Calculated properties

Formula	Space group	Case	Theory	Remark	Result	observed
monoclinic Cl₂Ir₂OS	No. 6	-	r2SCAN+D3(BJ)	-	Γ-point frequency of the computational cell's topmost phonon branch 547.2 cm-1	-
monoclinic Cu₂Ga₂STe₃	No. 5	under biaxial strain of +2% in the (001) plane	HSE06	-	min. optical phonon freq. at Γ (imag. as negative) 62.66 cm-1	-
tetragonal Ni₂VZn	No. 123	-	HSE06	-	Debye temperature from elastic constants 476.9 K	-
trigonal CaHInSi	No. 156	-	PET-MAD-S 1.6 (machine-learned potential)	-	K0 51 GPa	-
V2Ir3Sn	P4/mmm	-	MACE-MPA-0 (machine-learned potential)	-	min. optical phonon freq. at Γ (imag. as negative) 25.54 cm-1	-
tetragonal NbRh₂W₅	No. 115	-	r²SCAN	-	calculated bandgap energy 0.00 eV	-
rhombohedral BiCaO₃	No. 146	at 5 gigapascals	r2SCAN+D3(BJ)-ATM	-	static relative permittivity 16.6	-
trigonal Ga₂LaSrZn₂	No. 164	-	SevenNet-l3i5 (machine-learned potential)	without LO-TO splitting	maximum zone-center phonon frequency (no LO-TO splitting) 145 cm-1	-
orthorhombic HfNb₅Pd₂	No. 71	+2% biaxial strain in (100), no Poisson relaxation	PBEsol	without LO-TO splitting	maximum zone-center phonon frequency (no LO-TO splitting) 208 cm-1	-
hexagonal Ge₂TiW	No. 187	-	r²SCAN	-	ab-plane electron-phonon resistivity at 300 K 17.17 μΩ cm; e-ph resistivity at 300 K (I ∥ c) 29.21 μΩ cm; EPC constant λ 0.405; average distance an electron travels between collisions at 300 K 7.185 nm	-
tetragonal CuZr₄	No. 139	same cell size and shape as Zr₄Ag	PBEsol	-	D(E) averaged from about 0.2 eV below to about 0.2 eV above EF 0.901 states/eV per atom; Drude ħω_p (rms average over x, y and z) 2.980 eV; intraband plasma energy for polarisation parallel to the c axis 2.653 eV; ρ0λ averaged over transport directions 19.16 10⁻¹⁶ Ω m²; (ρλ)_ab 17.32 10⁻¹⁶ Ω m²; (ρλ)_c 24.32 10⁻¹⁶ Ω m²	-
HfZrTiN3	P63mc	-	HISS	-	calculated bandgap energy 0.00 eV	-
tetragonal WGe₂ (tungsten digermanide)	No. 139	-	HISS+SOC	-	D(E) averaged from about 0.2 eV below to about 0.2 eV above EF 0.091 states/eV per atom	-
tetragonal Nb₃Se₂V	No. 99	-	r2SCAN+D3(BJ)	-	average volume per atom 18.1 Å^3/atom	-
Na2Pt2P2SO7	Cm	-	PBEsol	-	E_form -1.46 eV/atom	-
cubic Ir₂ZnZr	No. 225	same cell size and shape as ZrCu₂Zn	r²SCAN	doubtful: two programs disagree under PBEsol	Drude ħω_p (rms average over x, y and z) 2.045 eV	-
Ra2ZnSO6	Fm-3m	-	PET-MAD-S 1.6 (machine-learned potential)	-	average volume per atom 12.5 Å^3/atom	-
rhombohedral CdP₂Rb₄	No. 166	-	HSEsol	without LO-TO splitting	maximum zone-center phonon frequency (no LO-TO splitting) 351 cm-1	-
monoclinic C₆CrNb₂TaV₂	No. 5	-	MACE-MPA-0 (machine-learned potential)	not the ground state	average volume per atom 10.2 Å^3/atom	-
tetragonal AgBa₂Sr	No. 99	same cell size and shape as Ba₂SrZn	HSE06	-	calculated bandgap energy 0.00 eV	-
orthorhombic Al₄IrNi₂Pt	No. 25	-	MS-B86bl	-	average volume per atom 13.0 Å^3/atom	-
orthorhombic Hf₃Ir₄Ti	No. 44	under biaxial strain of -0.5% in the (100) plane	PBEsol	without LO-TO splitting	maximum zone-center phonon frequency (no LO-TO splitting) 239 cm-1	-
tetragonal Ge₃Si	No. 115	at 2 gigapascals	PET-OMat-S (machine-learned potential)	-	average volume per atom 22.2 Å^3/atom	-
SiSe2	C2221	-	r²SCAN	without LO-TO splitting	maximum zone-center phonon frequency (no LO-TO splitting) 459 cm-1	SiSe2 (bulk chain structure of edge-sharing tetrahedra, Ibam): highest zone-centre phonon = 515 cm⁻¹ (Raman)
Ga4As2BiP	I-4	+1.6% biaxial strain in the (110) plane, other dimensions held	HSE12s	-	calculated bandgap energy 0.48 eV	-
BaCoS2O8	C2/m	-	r²SCAN	without LO-TO splitting	maximum zone-center phonon frequency (no LO-TO splitting) 1212 cm-1	-
rhombohedral Hg₂S₅Zn₃	No. 160	-	r2SCAN+D4	-	E_form -0.69 eV/atom	-
tetragonal LiO₄RbW	No. 82	-2.4% axial strain in the [001] direction	r²SCAN	without LO-TO splitting	maximum zone-center phonon frequency (no LO-TO splitting) 962 cm-1	-
tetragonal AlCd₂LiS₄	No. 121	-	PBEsol	-	calculated Eg^dir 2.273 eV	-
monoclinic HfO₈SiSn₂	No. 12	-	PET-MAD-S 1.6 (machine-learned potential)	-	shear modulus (VRH average) 116.4 GPa; Hill-averaged Young's modulus 297.7 GPa; ν_VRH 0.278; polycrystalline longitudinal sound velocity 7.255 km s⁻¹; shear sound speed (polycrystalline) 4.022 km s⁻¹; Debye temperature from elastic constants 599.8 K	-
tetragonal SSeZn₂	No. 122	under biaxial strain of +0.5% in the (110) plane	r²SCAN	-	calculated bandgap energy 2.22 eV	-
YSbO3	R3m	-	mBJ	-	electron band mass 0.82 m₀	-